Formula & Symmetry & Case & observed & Theory & Remark & VBM depth below vacuum [eV] \\
\hline
PbBrI & P3m1, no. 156 & isolated sheet, layer count 2 & - & rev-vdW-DF2 & doubtful & 7.0 \\
ZrSiC$_2$(11$\bar{2}$0) & R3m, no. 160 & slab thickness = 9.9 Å & - & optB88-vdW & - & 3.6 \\
MoO$_3$-II & - & isolated sheet, layer count 2 & MoO3 (Pnma): ionisation energy = 9.5 eV & vdW-DF-cx & - & 8.3 \\
ordered Sn$_{0.5}$Ge$_{0.5}$Se$_2$ & - & isolated sheet & - & PBE & - & 5.8 \\
FeMgClI$_3$ & - & isolated sheet & - & LAK & doubtful & 5.4 \\
AlInN2 & P4/mmm & (110) surface, 8.8 Å film & - & RPBE & - & 3.6 \\
2H-WS$_2$ & P6$_3$/mmc, no. 194 & isolated sheet, 1L nanosheet & WS2 (R3m): ionisation energy = 5.74 eV (film, 1 layer) & HSE06@PBE & - & 5.9 \\
IrTaTe$_4$ & - & isolated sheet & - & HSE06 & - & 4.6 \\